At the DD-PBE0 level, tungstenite (WS2) in P63/mmc (shear strain of +3.38% between the [11-20] and [0001] directions) shows a computed band gap of 1.55 eV. In experiments on unstrained WS2 (2H, P63/mmc), the band gap is 1.35 eV (single crystal, 300 K, indirect, optical absorption).
At the r2SCAN level, α-Sr2VO4 in I4/mmm (+3% biaxial strain in the (001) plane) shows a computed band gap of 0.00 eV. Experimentally, Sr2VO4 (I4/mmm) has a band gap of 0.2 eV (film, optical conductivity).
According to OFR2, Pb2GeSi in P3m1 has a computed band gap of 0.00 eV.
According to mBJ, Al2CO in R-3m has a computed band gap of 1.71 eV.
According to HSE06+D3, NBrCl in P-1 (+2.4% biaxial strain parallel to (100), zero out-of-plane strain) has a computed band gap of 3.18 eV.
At the HSE06 level, Fe8SbAs2P in Imm2 (remark: doubtful: the cell isn't fully relaxed) shows a computed band gap of 0.00 eV.
At the HISS level, MgZnS2 in I-42d (+2% uniaxial strain along [110]) shows a computed band gap of 4.42 eV.
According to HSE06, K2NiF4-type Ca2SiO4 in I4/mmm (+2% equibiaxial strain in (100)) has a computed band gap of 6.07 eV.
At the TASK level, SnCdAg2Se2Te2 in Fmm2 shows a computed band gap of 0.39 eV.
According to PBEsol, YGa3N4 in Pmm2 has a computed band gap of 1.37 eV.
According to LC-ωPBE, Cd5BeSe2Te4 in P3m1 has a computed band gap of 5.50 eV.
According to TASK, Be2SbN3 in Cmc21 (at the lattice parameters of Be2PN3) has a computed band gap of 3.29 eV.
According to HSE03+SOC, hafnium tantalum tungsten carbide (HfTa2W3C6) in P4mm (at the lattice parameters of HfTa2Nb3C6) has a computed band gap of 0.00 eV.
According to evGW@r²SCAN, MgGeO3 in R32 has a computed band gap of 6.46 eV. In experiments on MgGeO3 (Pbca), the optical gap is 5.68 eV (polycrystal, 295 K, diffuse reflectance).
At the HSE06 level, CuBC4N4 in P-43m shows a computed band gap of 4.82 eV.
At the PBEsol level, cesium sodium cadmium oxide (CsNaCdO2) in C2/m shows a computed band gap of 1.41 eV.
At the v2-sregTM level, Cu2K2SeS in C2/m shows a computed band gap of 0.47 eV.
According to r2SCAN, CaSb2HfO6 in R3 (on the lattice of CaSb2TiO6) has a computed band gap of 3.64 eV.
According to LDA, SrPdCuGe2 in I-4m2 (at 12 GPa) has a computed band gap of 0.00 eV.
At the r²SCAN+rVV10 level, WRu2Cu intermetallic in Fm-3m shows a computed band gap of 0.00 eV.
At the HSE06 level, BeCu2SiS3Se in Cm shows a computed band gap of 2.40 eV.
According to HSE06, copper tin sulfide (Cu2SnS3) in Imm2 (-1% equibiaxial strain in (001)) (remark: doubtful) has a computed band gap of 0.62 eV.
According to r2SCAN, lanthanum manganese cobalt germanide (La2MnCo3Ge4) in C222 has a computed band gap of 0.00 eV.
According to LDA, tantalum oxide (Ta2O5) in Pmmn (+1% uniaxial strain parallel to [001]) has a computed band gap of 2.37 eV. When unstrained Ta2O5 (phase not stated) is measured, the band gap is 4.2 eV (300 K).
At the optB86b-vdW level, 2H-NiBaO3 (+1.5% biaxial strain parallel to (10-10), zero out-of-plane strain) shows a computed band gap of 1.06 eV.
According to HSE06, In3Sc2YTeS5 in Cm has a computed band gap of 1.96 eV.
According to HSE06, KBeAs in P-6m2 has a computed band gap of 1.72 eV.
According to HSE06, lithium calcium arsenide (LiCaAs) in P4/nmm has a computed band gap of 1.78 eV.
At the HSE06 level, MoRuHg intermetallic in I4mm shows a computed band gap of 0.00 eV.
At the HSE06 level, gold antimonide (AuSb) in Fm-3m shows a computed band gap of 0.00 eV.
According to HSEsol, Y2S2Se in Immm has a computed band gap of 2.67 eV.
At the HSE06 level, LiTaIrAl intermetallic in F-43m (at a pressure of 12 GPa) shows a computed band gap of 1.00 eV.